First-principles data

formula, symmetry, case, method, remark, result, lab value
OsAl2, I4/mmm, +0.8% biaxial strain in the (001) plane, r2SCAN meta-GGA, "doubtful: the k-points may have missed a band edge, or a crossing of bands", computed band gap 0.45 eV, -
Ba2N, R-3m, -, PBE+D3(BJ), -, volume 33.6 Å³/atom, "volume = 35.03 Å³/atom (293 K, diffraction)"